First-principles data

1. In6GaP3As4 in R3m: r2SCAN enthalpy of formation -0.4 eV atom⁻¹
2. Zr₃Pd₄BiAs₃ in I222, orthorhombic: PET-OMAD-S (machine-learned potential) bulk modulus 107 GPa
3. Ag₃AuSe₂ in R3̄c, rhombohedral: PBEsol+D3(BJ) enthalpy of formation 0.1 eV atom⁻¹ [experimental value: Ag3AuSe2 (I4132): formation enthalpy = -77.17 kJ/mol (powder, 298.15 K, EMF of solid-state galvanic cells)]
4. AlTaO₄ in Cmmm, orthorhombic: MACE-MPA-0 (machine-learned potential) enthalpy of formation -3.1 eV atom⁻¹
5. La3Y3In3Mg2Al in Imm2: r2SCAN calculated band-gap energy 0.0 eV
6. WBiO₄ in Pnc2, orthorhombic: HSE06 calculated band-gap energy 0.0 eV
7. Al₄PAs₂Sb in I4̄2m, tetragonal: r2SCAN me* 0.26 m0
8. SnSiGe₂ in P3m1, trigonal, [11̄00] axis strained uniaxially by +3%: HSE06 mean atomic volume 25 Å3/atom